First-principles data

With HSE06 hybrid DFT, we obtain for Ba₃As₃P₃N₈O₆ (P1) a cell volume per atom of 14.1 Å^3/atom.
Calculations on Sr₄Ag₃LiAs₄ (I4̄2m) with HSE06 hybrid DFT yield a cell volume per atom of 24.4 Å^3/atom.
With r2SCAN meta-GGA, we obtain for Cr3Si-type NiV₃ a cell volume per atom of 12.5 Å^3/atom.
Calculations on Al₃Gd₂LaTe₆ (P1) with r2SCAN meta-GGA yield a cell volume per atom of 28.1 Å^3/atom.
Calculations on AlGaZn₂Ca (F222) with WC yield a cell volume per atom of 18.7 Å^3/atom.
Calculations on Al₂ScN₃ (I4̄m2) (-1.5% axial strain in the [100] direction) with PET-OMat-S (machine-learned potential) yield a cell volume per atom of 11.8 Å^3/atom.
With r2SCAN+SOC, we obtain for Y₃LaSb₂Se₂ (Pm) a cell volume per atom of 28.1 Å^3/atom.
With PET-OMat-S (machine-learned potential), we obtain for Sc₂Se₃ (Immm) (+0.5% axial strain in the [010] direction) a cell volume per atom of 24.8 Å^3/atom.
With r2SCAN meta-GGA, we obtain for MgCdTe2 (P-4m2) a cell volume per atom of 34.5 Å^3/atom.
Calculations on chalcopyrite AlCuS₂ (I4̄2d) (+1% axial strain in the [001] direction) with mBEEF yield a cell volume per atom of 18.5 Å^3/atom. Experiment gives unstrained AlCuS2 (I-42d) a volume of 18.38 Å³/atom (diffraction).
Calculations on VW3 (Fm-3m) with WC yield a cell volume per atom of 15.1 Å^3/atom.
Calculations on AuIn₂AlO₆ (P1̄) with r2SCAN0+SOC yield a cell volume per atom of 11.0 Å^3/atom.
With MACE-MPA-0+D3(BJ) (machine-learned potential), we obtain for GaAuSe₂ (P4₂/m) a cell volume per atom of 28.6 Å^3/atom.
With SCAN+rVV10, we obtain for GaPtZrLi (F4̄3m) a cell volume per atom of 15.3 Å^3/atom.
Calculations on K₂RbFrOCl₂ (I4mm) with DFT (PBEsol) yield a cell volume per atom of 31.9 Å^3/atom.
Calculations on ordered Al₀.₂Ga₀.₈P₀.₈Sb₀.₂ (R3m) with PET-MAD-S 1.6 (machine-learned potential) yield a cell volume per atom of 21.8 Å^3/atom.
With HSE06 hybrid DFT, we obtain for SnMoW (I4/mmm) (-1% equibiaxial strain in (001)) a cell volume per atom of 18.2 Å^3/atom.
With r2SCAN+rVV10, we obtain for LaYO4 (P1) a cell volume per atom of 14.0 Å^3/atom.
Calculations on AlGa₂YN₄ (Pmm2) with HSE06 hybrid DFT yield a cell volume per atom of 12.5 Å^3/atom.
Calculations on C40 TiSi₂ with HSE06 hybrid DFT yield a cell volume per atom of 13.9 Å^3/atom. Experimentally, TiSi2 (Fddd) has a volume of 14.14 Å³/atom (diffraction).
Calculations on HfInPd₂ (P4/mmm) with HISS yield a cell volume per atom of 18.1 Å^3/atom.
With rSCAN, we obtain for ZnAu₂Zr (Fm3̄m) a cell volume per atom of 17.8 Å^3/atom.
With DFT-LDA, we obtain for MgSe (P4₂/mnm) (P = 3 GPa) a cell volume per atom of 24.7 Å^3/atom.
With r2SCAN meta-GGA, we obtain for AlZnCuTi (F4̄3m) a cell volume per atom of 14.0 Å^3/atom.